C6F4I2 in P21/c, -2% biaxial strain in the (001) plane / r2SCAN+D3(BJ) / calculated Eg^dir: 3.272 eV
Sr2AgO2I in R-3m, on the lattice of Sr2AgO2Br / DD-r2SCANH / strong-absorption edge at α = 10 × 10⁴ cm⁻¹: 5.098 eV / R(589 nm): 10.33 % / optical constant n at 589 nm: 1.947 / 589 nm extinction coefficient: 0.000 / optical constant n at 193 nm: 2.147 / 193 nm extinction coefficient: 0.424
VMoGe3As in Cm / r2SCAN+SOC / density of states N(E) averaged over approximately EF ± 0.4 eV: 0.333 states/eV per atom
PdCo2Ge2 in P4/mbm / r²SCAN / E_form: -0.11 eV/atom
Ga2Sc3N5 in C2/m, +2% biaxial strain in the (010) plane / PET-OMat-S (machine-learned potential) / energy difference ΔE with respect to the unstrained lattice: 9.499 meV atom⁻¹ / average of the two in-plane principal stresses (tension taken as positive): 6.619 GPa
Nd2Ir3RhGe4 in P-4m2, at 5 GPa / r²SCAN / V/N: 17.8 Å³/atom
Ge3SiC6 in R3m / r2SCAN+rVV10 / a-axis length: 2.857 Å / unit-cell parameter c: 45.87 Å / mass density: 4.886 g cm⁻³ / mean distance to the closest neighbouring atom: 1.759 Å
Rb2TlPO4 in Imm2 / MACE-MPA-0 (machine-learned potential) / lowest zone-center optical phonon frequency (negative if imaginary): 18.15 cm⁻¹
C2H6Hg in P21/c / HSE06+D3 / me*: 0.94 m₀
Rh3Ni2 in R-3m / SevenNet-l3i5 (machine-learned potential) / C44: 73.09 GPa / Poisson's ratio (Hill): 0.351 / longitudinal sound velocity vl (polycrystalline): 5.901 km s⁻¹ / shear sound speed (polycrystalline): 2.826 km s⁻¹ / θD^el: 400.7 K
In3GaAs2Sb2 in Amm2 / PET-OMat-S (machine-learned potential) / V/N: 31.5 Å³/atom
Ga2Al6N4Sb3As in Cm, +4.5% uniaxial strain along [010] / optB88-vdW / density of states N(E) averaged over approximately EF ± 0.4 eV: 0.182 states/eV per atom
Hf2CAs in P63/mmc, +2% biaxial strain in the (0001) plane / PBEsol / density of states N(E) averaged over approximately EF ± 0.2 eV: 0.485 states/eV per atom / energy difference ΔE with respect to the unstrained lattice: 9.147 meV atom⁻¹ / average of the two in-plane principal stresses (tension taken as positive): 5.126 GPa
Na4Li4HfZrO8 in P-1 / MACE-MPA-0 (machine-learned potential) / V/N: 12.5 Å³/atom
DyAuPd4 in F-43m / PET-OMat-S (machine-learned potential) / Voigt–Reuss–Hill shear modulus: 49.03 GPa / VRH-averaged elastic modulus E: 131.0 GPa / C11: 184.8 GPa / C12: 107.2 GPa / C44: 57.33 GPa / Poisson's ratio (Hill): 0.336
In6NSb2PAs2 in Cm, +2.4% biaxial strain in the (001) plane / r²SCAN / density of states N(E) averaged over approximately EF ± 0.4 eV: 0.113 states/eV per atom / energy difference ΔE with respect to the unstrained lattice: 8.248 meV atom⁻¹ / average of the two in-plane principal stresses (tension taken as positive): 1.985 GPa
Co2CrGaO6 in R3, +1.6% biaxial strain in the (0001) plane, other dimensions held / HSE03 / maximum local spin moment: 2.835 μ_B / median of the energy distribution of optical transitions: 4.227 eV
rocksalt AlP / HSE06 / density of states N(E) averaged over approximately EF ± 0.2 eV: 0.241 states/eV per atom / mean Fermi speed: 7.250 10⁵ m/s
RePd5 in Cmmm / HSE06 / calculated bandgap energy: 0.00 eV
B2SbAs in Cm, +3% uniaxial strain along [100] / HSE12s / calculated Eg^dir: 1.051 eV / hole effective mass (harmonic mean over directions): 0.276 m₀
WNi7 in Fm-3m / r²SCAN (remark: doubtful) / magnetization M: 0.21 μB/atom
CrMnAs2 in Pmn21 / MACE-MPA-0 (machine-learned potential) / incompressibility: 63 GPa
NiAu in Pm-3m / LDA / V/N: 13.2 Å³/atom
RuPdGe2Si2 in R-3m / HSE06 / density of states N(E) averaged over approximately EF ± 0.2 eV: 0.325 states/eV per atom
NiSiP2 in P-4m2, -1% biaxial strain in the (001) plane / GAM / density of states N(E) averaged over approximately EF ± 0.2 eV: 0.387 states/eV per atom / mean Fermi speed: 4.717 10⁵ m/s / energy difference ΔE with respect to the unstrained lattice: 1.551 meV atom⁻¹ / average of the two in-plane principal stresses (tension taken as positive): -1.496 GPa
MnCoNi14 in Amm2, -2.4% uniaxial strain along [010] / r²SCAN / a-axis length: 8.127 Å / cell parameter along the b axis: 4.826 Å / unit-cell parameter c: 8.647 Å / mass density: 9.161 g cm⁻³ / mean distance to the closest neighbouring atom: 2.411 Å / minimum first-shell distance around Co: 2.413 Å
Hf4BP3 in Pm-3m, at 3 GPa / r²SCAN / density of states N(E) averaged over approximately EF ± 0.2 eV: 0.318 states/eV per atom
VSn2S3Te2Se in Cm / rev-vdW-DF2 (remark: doubtful) / density of states N(E) averaged over approximately EF ± 0.2 eV: 0.434 states/eV per atom
In3Ga2P2As3 in R3m / HSE06 / calculated bandgap energy: 0.66 eV
TiAl3-type VPt3, +1.2% biaxial strain in the (001) plane / PBEsol / a-axis length: 3.885 Å / unit-cell parameter c: 7.701 Å / mass density: 18.17 g cm⁻³ / mean distance to the closest neighbouring atom: 2.735 Å / minimum first-shell distance around Pt: 2.735 Å / distance from Pt to its farthest first-shell neighbor: 2.747 Å [experimental value: unstrained VPt3 (I4/mmm): a = 3.839 Å (X-ray powder diffraction)]
Pt7Ni in Fm-3m, no spin / HSE06 / calculated bandgap energy: 0.00 eV
Ti4Ir2Si3Ge in Amm2 / HSEsol / calculated bandgap energy: 0.00 eV